DFT results

1. CsPbI3 (space group Cmcm, No. 63): HLE17 calculated smallest direct gap 3.145 eV
2. ordered Ga0.25Al0.75P (space group Pmm2, No. 25), under biaxial strain of +0.75% in the (100) plane: GLLB-SC calculated smallest direct gap 2.689 eV
3. PbSnSe2 (space group Amm2, No. 38): LDA calculated smallest direct gap 0.432 eV
4. Sr2SnH8 (space group C2/m, No. 12): evGW0@r²SCAN calculated smallest direct gap 4.835 eV
5. C48H20I4 (space group P-1, No. 2): DD-RSH-CAM calculated smallest direct gap 3.433 eV
6. CuAuInAlTe4 (space group I-4, No. 82): HISS calculated smallest direct gap 1.177 eV
7. InSbSSe2 (space group P3m1), -1% uniaxial strain along [11-20]: LDA calculated smallest direct gap 0.252 eV
8. wurtzite MgS (space group P6_3mc, No. 186), starting from the wurtzite structure: r²SCAN-L calculated smallest direct gap 3.974 eV
9. C6H11AuCl2S3 (space group P212121): BEEF-vdW calculated smallest direct gap 3.469 eV
10. ordered In0.75Ga0.25S (space group Cm, No. 8), under biaxial strain of +1% in the (100) plane: TASK calculated smallest direct gap 1.822 eV
11. Ba2InGaO5 (space group Cm, No. 8), under biaxial strain of +1% in the (001) plane: SG4 calculated smallest direct gap 2.073 eV
12. Ag3AuCd2O8 (space group P-1, No. 2): TASK calculated smallest direct gap 1.211 eV
13. LaLuSc2Se6 (space group P3m1, No. 156), uniaxial strain ∥ [1-100]: -4.5%, transverse dimensions constant: PBEsol calculated smallest direct gap 0.960 eV
14. CaLa2Nb2O9 (space group I4/mmm, No. 139): PBEsol calculated smallest direct gap 1.670 eV
15. SiC (space group P3m1, No. 156), under biaxial strain of -2% in the (11-20) plane: GW (G0W0@r²SCAN) calculated smallest direct gap 4.007 eV; vs experiment: unstrained SiC (cubic, F-43m): smallest direct gap = 6.0 eV (300 K)
16. ordered BeS0.5Te0.5 (space group Pmc2_1, No. 26): r²SCAN50 calculated smallest direct gap 5.304 eV
17. CS2 (space group Cmce), at 4 GPa: QSGW calculated smallest direct gap 4.527 eV
18. ScSb3Se4TeS (space group Pm, No. 6), pressure: 4.5 GPa: LDA (remark: doubtful: the gap is so narrow that the bands may be crossed or inverted) calculated smallest direct gap 0.410 eV
19. BaSi4O9 (space group C2, No. 5), in the unit cell of PbSi4O9: HISS calculated smallest direct gap 7.415 eV
20. Li3AsO4 (space group P-43n, No. 218), biaxially strained by +3% in the (001) plane, cell otherwise fixed: PBE0-1/3 calculated smallest direct gap 7.408 eV, median energy of the optical transitions 13.79 eV
21. Cd2Zn4S5Se (space group P3m1, No. 156): r²SCANh calculated smallest direct gap 1.680 eV
22. AuVF6 (space group R-3), +3% uniaxial strain along [0001]: HSE06 calculated smallest direct gap 2.031 eV, energy relative to the unstrained cell 0.093 meV/atom, uniaxial stress, positive in tension 0.197 GPa
23. tetradymite-type Bi2Te2Se (space group R-3m), +1.5% uniaxial strain along [11-20]: r²SCAN+D3(BJ) calculated smallest direct gap 0.474 eV; vs experiment: unstrained Bi2Te2Se (kawazulite, rhombohedral tetradymite-type, R-3m): band gap = 0.3 eV (single crystal, 295 K, infrared reflectance with Kramers-Kronig analysis)
24. SnC2N2Se2 (space group P-1, No. 2), pressure: 2 GPa: MS1 calculated smallest direct gap 2.304 eV
25. InGa6P7 (space group I-4m2, No. 119), under biaxial strain of -1% in the (110) plane: HSE06 calculated smallest direct gap 2.134 eV, energy relative to the unstrained cell 1.967 meV/atom, mean in-plane stress, positive in tension -1.463 GPa
26. CaF2 (space group Fm-3m, No. 225), uniaxial strain ∥ [111]: +1%, transverse dimensions constant: HSE06 calculated smallest direct gap 9.543 eV, hole mass (harmonic mean over directions) 1.968 m_e, energy relative to the unstrained cell 0.535 meV/atom, uniaxial stress, positive in tension 1.217 GPa; vs experiment: unstrained CaF2 (fluorite, Fm-3m): smallest direct gap = 11.7 eV (single crystal, Γ15-Γ1 interband transition, above exciton peak, reflection spectra)
27. CdZn7S5Se3 (space group P3m1): r²SCAN0 calculated smallest direct gap 3.369 eV
28. beta-PbO, pressure: 1 GPa: r²SCAN+D3(BJ) calculated smallest direct gap 2.621 eV; vs experiment: PbO (P4/nmm) at ambient pressure: smallest direct gap = 2.84 eV (300 K, optical absorption)
29. In5Ga3P4As4 (space group Cm, No. 8), under biaxial strain of +1% in the (010) plane: HSE06 calculated smallest direct gap 0.888 eV, energy relative to the unstrained cell 2.902 meV/atom, mean in-plane stress, positive in tension 1.661 GPa
30. Rb2PdH6 (space group Fm-3m), -0.5% biaxial strain in the (001) plane: GW (G0W0@r²SCAN) calculated smallest direct gap 6.164 eV
31. In4PbGe3Te4 (space group Pm, No. 6): HSE06+D3(BJ) calculated smallest direct gap 0.168 eV
32. C14H12N2S4 (space group P-1, No. 2): HSEsol calculated smallest direct gap 1.596 eV, hole mass (harmonic mean over directions) 3.889 m_e